First-principles data

We ran GGA-PBEsol on CuV₂C in R-3m and found that its Debye temperature ΘD from the average sound velocity is 568.7 K.
We ran GGA-PBEsol on AlInTeS5 in P1 and found that its Debye temperature ΘD from the average sound velocity is 215.7 K.
When AlLaSeS in Pm is calculated with HISS, the Debye temperature ΘD from the average sound velocity is 332.2 K.
When TiSi3C4 in P-4m2 is calculated with GFN1-xTB (tight binding), the Debye temperature ΘD from the average sound velocity is 754.1 K.
When AlCdPSe in R3m is calculated with GGA-PBEsol, the Debye temperature ΘD from the average sound velocity is 296.1 K.
When ordered Hf₀.₅Zr₀.₅O₂ in P2₁/m is calculated with r²SCAN, the Debye temperature ΘD from the average sound velocity is 466.9 K.
We ran GGA-PBEsol on NbTaTi in P3m1 and found that its Debye temperature ΘD from the average sound velocity is 283.8 K. As measured, NbTaTi (alloy, Im-3m) has a Debye temperature of 222 K (calorimetric, T³ term of normal-state heat capacity).
When Sn₃Ge₂CPb₂ in R3m is calculated with GGA-PBEsol, the Debye temperature ΘD from the average sound velocity is 185.0 K.
When ordered In₁.₅Ga₀.₅NAs in Cm is calculated with GGA-PBEsol, the Debye temperature ΘD from the average sound velocity is 299.4 K.
When CuAgY₂ in P4/mmm is calculated with GGA-PBEsol, the Debye temperature ΘD from the average sound velocity is 258.4 K.
We ran GGA-PBEsol on SnCdNa₂Se₄ in I-4 and found that its Debye temperature ΘD from the average sound velocity is 131.8 K.
We ran GGA-PBEsol on AlMg₂AgS₄ in I-42m and found that its Debye temperature ΘD from the average sound velocity is 306.9 K.